| Compound | Space group | System | Theory | Remark | Result | experiment |
|---|---|---|---|---|---|---|
| InBi | Fm3̄m | - | DFT-LDA | - | atomic volume 29.1 A^3/atom | InBi (P4/nmm): volume 29.88 Å³/atom (diffraction) |
| Nb₆WFe | Amm2 | - | DFT (PBEsol) | - | DOS within ~0.2 eV of EF 0.808 states/eV per atom | - |
| Y₆ScInN₈ | C2/m | - | r2SCAN meta-GGA | - | distance from scandium to the closest atom in its first coordination shell 2.335 Å; longest Sc bond length in the first coordination shell 2.350 Å | - |
| Li₅RuO₄ | C2/m | - | HSE06 hybrid DFT | - | maximum local spin moment 2.356 Bohr magnetons | - |
| VFe3 | Pm-3n | - | MS-B86bl | doubtful | formation energy -0.09 eV atom⁻¹ | - |
| In₈AlGaAs₁₀ | Cm | uniaxially strained by +2% along [010] | r2SCAN meta-GGA | - | energy difference ΔE with respect to the unstrained lattice 2.801 meV per atom; longitudinal stress in uniaxial tension (+) or compression (−) 1.644 GPa | - |
| 3R-TaSe₂ | - | 6 GPa | r2SCAN+D3(BJ) | - | (V − V0)/V0 -9.549 % | - |
| In5PAs4 | Imm2 | - | MACE-MPA-0 (machine-learned potential) | - | modulus of rigidity (Hill average) 22.25 GPa; Young's modulus (Voigt–Reuss–Hill average) 58.94 GPa; VRH Poisson's ratio 0.325; calculated Vickers hardness (empirical relation) 3.359 GPa; vL (polycrystal) 4.069 km/s; shear sound speed (polycrystalline) 2.073 km/s | - |